Simulation summary

Compound & Space group & Functional & Result & lab value \\
\hline
orthorhombic Gd$_6$NiAl$_2$ & Immm & DFT-r2SCAN & net magnetic moment 0.00 μB/atom & - \\
tetragonal Rh$_2$Pt$_3$In$_6$ & P4/mmm & DFT-PBE & formation energy -0.40 eV/atom & - \\
monoclinic SrAlNbO$_5$ & C2/c & DFT-r2SCAN & calculated band gap 3.71 eV & - \\
orthorhombic ferrous titanate (FeTiO$_3$) & Immm & PET-OMat, harmonic (on a structure that the potential relaxed and DFT didn't) & lowest optical phonon at Γ (negative if imaginary) by a learned potential -144 cm⁻¹; highest phonon at Γ without the LO shift by a learned potential 710 cm⁻¹; lowest phonon among the waves that double the cell (negative if imaginary) by a learned potential -138 cm⁻¹; most imaginary phonon (negative, or 0 if there is none) by a learned potential -144 cm⁻¹; top of the phonon spectrum by a learned potential 747 cm⁻¹ & FeTiO3 (ilmenite, R-3): highest zone-centre phonon = 681.7 cm⁻¹ (300 K, Raman spectroscopy) \\
Na8Ta2O9 & P-1 & DFT-PBE & density 4.09 g/cm³; energy above competing phases 91 meV/atom; cohesive energy 4.82 eV/atom & - \\
monoclinic LuZnScTe$_4$ & C2/m & r2SCAN+rVV10 & density 6.18 g/cm³; energy above competing phases 38 meV/atom; cohesive energy 4.11 eV/atom & - \\
monoclinic chromium mononitride (CrN) & P2$_1$/m & DFT-r2SCAN & largest atomic moment 2.56 μB; magnetisation 0.00 T; size of the spin polarisation at Fermi level 0.0 %; lead of parallel spins over the best other order -150 meV per magnetic atom & CrN (phase not stated): ordered moment = 2.36 μB (for Cr, 4.2 K, low-temperature distorted phase, neutron diffraction) \\
NaCl-type scandium monosulphide & - & r2SCAN+rVV10 & volume 17.5 Å³/atom & volume = 17.23 Å³/atom (diffraction) \\
orthorhombic ferric oxychloride (FeOCl) & Pmmn & DFT-PBE & density 3.21 g/cm³; energy above competing phases 0 meV/atom; cohesive energy 4.21 eV/atom & density = 3.606 g/cm³ (single crystal, X-ray density) \\
monoclinic aluminium orthoborate (AlBO$_3$) & C2/c & r2SCAN0 & net magnetic moment 0.00 μB/atom & - \\
tetragonal RbCoO$_2$ & P4/nmm & DFT-HSE06 & calculated band gap 3.33 eV & - \\
Chevrel LiMo$_6$Se$_8$ & - & DFT-r2SCAN & formation energy -0.69 eV/atom & - \\